[SevenNet-0 (machine-learned potential)] CaB4O7 (Cmcm), (001) plane strained biaxially by +3.6%: atomic volume = 9 Å³/atom
[GGA-PBEsol] anatase-type SnO2 (I41/amd): atomic volume = 14 Å³/atom; vs experimental value: SnO2 (P42/mnm): volume 11.97 Å³/atom (diffraction)
[PET-MAD-S 1.6 (machine-learned potential)] BaAg2Si (P63/mmc): atomic volume = 26 Å³/atom
[r²SCAN] V3SnO8 (P2), (100) plane strained biaxially by +2.25%: atomic volume = 10 Å³/atom
[GGA-PBEsol] MgCdY6Al4 (P4/mmm): atomic volume = 24 Å³/atom
[GGA-PBEsol] AgAu5Sn4Sb4 (P-1), under 2 GPa: atomic volume = 23 Å³/atom
[rVV10] C3H9ISn (P2_1/m): atomic volume = 13 Å³/atom
[HISS] BaIn2 (Imma): atomic volume = 32 Å³/atom
[HSE] Nb2Cr3Mo (R-3m): atomic volume = 14 Å³/atom
[GGA-PBEsol] Cu6Sn (R-3m): atomic volume = 13 Å³/atom
[HSE] SnZn4S3Se2 (Imm2): atomic volume = 24 Å³/atom
[GGA-PBEsol] Ir6LiAl5 (Cmmm), +0.5% [001] uniaxial strain: atomic volume = 13 Å³/atom
[r²SCAN+SOC] In7Zn5 (Pmm2): atomic volume = 22 Å³/atom
[r²SCAN] PbZnSe2 (Pmc2_1): atomic volume = 30 Å³/atom
[rVV10] C2H5N11O2 (P-1), under 3 GPa: atomic volume = 9 Å³/atom; vs experimental value: C2H5N11O2 (P-1) at ambient pressure: volume 10.44 Å³/atom (153 K, diffraction)
[r²SCAN] KLaBr4 (P4/mmm): atomic volume = 34 Å³/atom